DFT results

[DFT-PBEsol] Ca2Hf2ZrO8 (space group No. 12): volume = 14 Å³ per atom
[DFT-PBEsol] Nb2Si3C5 (space group No. 119), (001) in-plane biaxial strain of -3.6%: volume = 11 Å³ per atom
[r2SCAN+rVV10] HfScIr2 (space group No. 225): volume = 17 Å³ per atom
[DFT-PBEsol] HfMoTa2Si4 (space group No. 47): volume = 15 Å³ per atom
[DFT-r2SCAN] Hg3WN4 (space group No. 121), +1% [001] uniaxial strain: volume = 16 Å³ per atom
[DFT-PBEsol] Ta5Au7 (space group No. 12): volume = 17 Å³ per atom
[DFT-r2SCAN] Ca2TeF2 (space group No. 164): volume = 21 Å³ per atom
[vdW-DF2] SnSeHBr (space group No. 160): volume = 23 Å³ per atom
[r2SCAN-L] BaTlO6I (space group No. 149): volume = 17 Å³ per atom
[MACE-MPA-0 (machine-learned potential)] UCo2Ge2 (space group No. 123): volume = 16 Å³ per atom [measured: UCo2Ge2 (I4/mmm): volume 15.81 Å³/atom (diffraction)]
[MACE-MPA-0 (machine-learned potential)] Be2Mg5ZnS8 (space group C2): volume = 20 Å³ per atom
[DFT-HSE06] Au2SnSb2 (space group R-3m), +1.5% biaxial strain in the (0001) plane: volume = 24 Å³ per atom